{"compound": "tetragonal Ba122", "space_group": "I4/mmm, tetragonal", "system": "ε_[110] = +1%, uniaxial", "method": "PET-OMat-S (machine-learned potential)", "volume [Å³/atom]": 20.2, "experiment": "unstrained BaFe2As2 (I4/mmm): volume 20.43 Å³/atom (293 K, diffraction)"}
{"compound": "Co₂Ni", "space_group": "Cm, monoclinic", "method": "DFT (r2SCAN)", "net moment [μB/atom]": 1.44}
{"compound": "Li₂AgSn", "space_group": "F4̄3m, cubic", "method": "DFT-PBE", "density of states within about 0.2 eV of the Fermi level [states/eV per atom]": 0.273, "mean Fermi velocity [10⁵ m/s]": 9.914, "Drude plasma energy (mean over directions) [eV]": 6.390, "resistivity times mean free path, ρλ (mean over directions) [10⁻¹⁶ Ω m²]": 12.35}
{"compound": "cubic perovskite BaMoO₃", "method": "DFT-PBE", "density of states within about 0.2 eV of the Fermi level [states/eV per atom]": 0.400}